Simulation summary

HSE06 run on Pb4SSe2Te (space group R3m), (11-20) surface, 4.3 Å film finished: theoretical smallest direct gap = 2.170 eV
HSE06 run on (010)-oriented orthorhombic MgZnSe₂ surface (space group No. 33), 8.2 Å slab finished: theoretical smallest direct gap = 3.480 eV
HSE06 run on (001)-oriented orthorhombic Rb₂CdO₂ surface (space group No. 60), 12.6 Å slab finished: theoretical smallest direct gap = 2.372 eV
HSE06 run on monoclinic Na₂Pb₂S₃ (space group No. 12) finished: theoretical smallest direct gap = 2.135 eV
LDA (VWN) run on trigonal LaPtI (space group No. 164) finished: theoretical smallest direct gap = 1.182 eV
sX-LDA run on Mo2S3Te (space group Pmc21), sheet, 1 layer finished: theoretical smallest direct gap = 1.672 eV
vdW-DF2 run on MgPb4S2Se3 (space group R3m), (11-20) surface, 8.3 Å film (remark: doubtful: the cells may differ in a second way, such as a distortion that only some of them made, so their differences needn't come from the stated change) finished: theoretical smallest direct gap = 1.675 eV
HSE03 run on (112̄0)-oriented hexagonal Y₂NiAs₂ surface (space group No. 194), 8.1 Å slab finished: theoretical smallest direct gap = 0.442 eV
r2SCAN run on orthorhombic Ca₂Pb (dicalcium plumbide) (space group No. 62), (100)-oriented surface, 14.7 Å slab finished: theoretical smallest direct gap = 0.808 eV [experiment: bulk Ca2Pb (PbCl2 type, Pnma): band gap 0.46 eV]
HSE12 run on (100)-oriented tetragonal LaSnSe surface (space group No. 129), 4.2 Å slab (remark: doubtful) finished: theoretical smallest direct gap = 0.979 eV
HSE06+D3 run on monoclinic HfSnS₄ (space group No. 15) finished: theoretical smallest direct gap = 1.937 eV, hole effective mass (harmonic mean over directions) = 0.962 m₀
HSE12 run on (001)-oriented tetragonal MgCd₄O₅ surface (space group No. 87), 9.2 Å slab finished: theoretical smallest direct gap = 2.335 eV
PBEsol run on (112̄0)-oriented rhombohedral Ga₅N₂As₂Sb surface (space group No. 160), 5.6 Å slab finished: theoretical smallest direct gap = 0.479 eV
HSE06 run on (101̄1)-oriented trigonal Sn₃As₂S₆ surface (space group No. 147), 8.8 Å slab finished: theoretical smallest direct gap = 1.950 eV
LDA run on (010)-oriented monoclinic ZrSnO₄ surface (space group No. 15), 10.6 Å slab finished: theoretical smallest direct gap = 3.088 eV
HSE12s run on KLaS2 (space group R-3m), (11-20) surface, 10.6 Å film finished: theoretical smallest direct gap = 3.011 eV
HSE06+D3 run on triclinic AgBSe₂ (space group No. 2), nanosheet, 1L nanosheet finished: theoretical smallest direct gap = 2.560 eV, hole effective mass (harmonic mean over directions) = 1.652 m₀
HSEsol run on orthorhombic PbClBr (space group No. 62) finished: theoretical smallest direct gap = 4.317 eV
HSE06+D3 run on rhombohedral CuP₂BiSe₆ (space group No. 148), nanosheet, thickness of 2 layers finished: theoretical smallest direct gap = 2.537 eV [experiment: bulk CuP2BiSe6 (P-31c): band gap 1.2 eV (powder, 295 K, diffuse reflectance)]
HSE06 run on (110)-oriented cubic RbK₂P surface (space group No. 225), 11.2 Å slab finished: theoretical smallest direct gap = 0.752 eV
HSE06 run on PbSn2Te3 (space group Immm), (010) surface, 6.3 Å film finished: theoretical smallest direct gap = 1.165 eV
r2SCAN run on rhombohedral Sn₂HfSiO₆ (space group No. 146), nanosheet, thickness of 3 layers finished: theoretical smallest direct gap = 3.440 eV
HSE06 run on orthorhombic Mo₂STe₃ (space group No. 31), nanosheet, 1L nanosheet finished: theoretical smallest direct gap = 1.582 eV
r2SCAN run on orthorhombic CsNa₂H₂F (space group No. 71) finished: theoretical smallest direct gap = 3.470 eV